Calculated properties

Task: estimate the DFT-PBE result for a (010) slab of Cd3 Mg1 S2 Se2 (Cm) (8.4 Å thin film).
Answer: electron affinity 4.10 eV

Q: What does SevenNet-l3i5 (machine-learned potential) give for a (110) slab of Cu3 Pt1 (Pmmm) (4.3 Å thin film)?
A: The surface energy is 1.45 J/m2.

Task: estimate the MACE-MPA-0 (machine-learned potential) result for Sb substituting for Ge (site 2 of 2) in 4H-Ge (P63/mmc) (1 in 32).
Answer: substitution energy 0.45 eV

Q: What does PET-OMAD-S (machine-learned potential) give for Cu2SnS3 (Cc)?
A: The volume is 19.5 Å³/atom.
Experiment gives it a volume of 20.06 Å³/atom (293 K, diffraction).

Q: What does LAK give for a neutral Sn-site vacancy (next to 3 Si and 1 Sn) in Si1 Sn1 (R-3m) (supercell of 32 atoms)?
A: The calculated widest gap near the Fermi level is 0.585 eV and the calculated gap between filled and empty levels is 0.000 eV.

Task: estimate the DFT-PBE result for a neutral Fe vacancy in PtFe (C2/m) (32-atom cell, Fe-rich).
Answer: formation energy 1.35 eV

Task: estimate the DFT-PBEsol result for a (11-20) slab of Al3 N1 P2 (P3m1) (7.2 Å thin film).
Answer: electron affinity 4.04 eV

Q: What does DFT-r2SCAN give for Au1 Ga1 (Pnma)?
A: The density of states within about 0.2 eV of the Fermi level is 0.243 states/eV per atom.

Q: What does PBE+D3(BJ) give for Mo1 Se1 Te1 (Cm)?
A: The calculated smallest direct gap is 0.963 eV.

Task: estimate the DFT-HSE06 result for a (110) slab of zinc blende CdS (12.4 Å thin film).
Answer: calculated smallest direct gap 2.580 eV
As measured, bulk CdS (sphalerite, F-43m) has a band gap of 2.42 eV (298 K).

Task: estimate the PBE+D3(BJ) result for a two-dimensional structure of Cu2 S2 Se2 W1 (Cmm2) (2 ML) (remark: doubtful).
Answer: ionization energy 5.55 eV

Task: estimate the WC result for a (110) slab of N2 Sc1 Y1 (P4/mmm) (11.8 Å thin film).
Answer: ionization energy 2.98 eV